Calculations on NaLi(N3)2 (space group C2/m) with DFT (r2SCAN) yield a volume per atom of 12.2 Å³/atom.
With DFT (r2SCAN), we obtain for UTa4C5 (space group R-3m) (remark: the magnetic order is undecided) a magnetization M of 0.00 Bohr magnetons per atom.
Calculations on K2CoO3 (space group Cmcm) with DFT (r2SCAN) yield a calculated density of 2.86 g cm⁻³ and a cohesive energy of the solid of 3.96 eV/atom.
Calculations on CsBaCuC4 (space group R3m) with DFT (r2SCAN) yield a calculated density of 3.43 g cm⁻³, an energy relative to the most stable decomposition products of 366 meV atom⁻¹ and a cohesive energy of the solid of 5.03 eV/atom.
With DFT (PBE), we obtain for CaF2 (space group I4_1/amd) a magnetization M of 0.00 Bohr magnetons per atom.
With DFT (r2SCAN), we obtain for zincblende CoO (space group F-43m) (transition: Néel) a ΔE (magnetically ordered → spin-disordered) of 32 meV per spin, a fraction of the local moment magnitude retained in the spin-disordered state of 101 % and a pressure change ΔP induced by magnetic disorder of 0.8 GPa.
As measured, LiMnO2 (Pmmn) has a formation enthalpy of -839.4 kJ/mol (powder, 300 K). With r²SCAN+U+rVV10, we obtain for LiMnO2 (space group P21/m) a formation energy per atom of -2.16 eV/atom.
With DFT (r2SCAN), we obtain for YHfF7 (space group P2_1) a volume per atom of 15.3 Å³/atom.
With DFT (r2SCAN), we obtain for Rb5TlO4 (space group Pmmn) a volume per atom of 24.6 Å³/atom.
With DFT (r2SCAN), we obtain for Ba2CuIrO6 (space group I4/mmm) a formation energy per atom of -1.79 eV/atom.
With DFT (r2SCAN), we obtain for La3Cu2Br2 (space group P-3m1) a formation energy per atom of -0.96 eV/atom.
Calculations on Li2BeS2 (space group Ibam) with r²SCAN+rVV10 yield a calculated density of 1.98 g cm⁻³, an energy relative to the most stable decomposition products of 73 meV atom⁻¹ and a cohesive energy of the solid of 3.99 eV/atom.
With DFT (r2SCAN), we obtain for Fe2CuAl5 (space group Pnnm) a highest magnetic moment on any atom of 1.17 Bohr magnetons, a μ_0M_s of 0.19 T, a spin polarization ratio at the Fermi energy (absolute value) of 99 % and a min(E_non-FM) − EFM of 12 meV per magnetic atom.
With r²SCAN+D4, we obtain for (POCl3)(Cl2)2 (space group Cm) a magnetization M of 0.00 Bohr magnetons per atom.
Calculations on TiHCl2 (space group C2/m) with r²SCAN+U yield a volume per atom of 20.4 Å³/atom.
Calculations on Sr2SnCl6 (space group Immm) with r²SCAN+rVV10 yield a magnetization M of 0.00 Bohr magnetons per atom.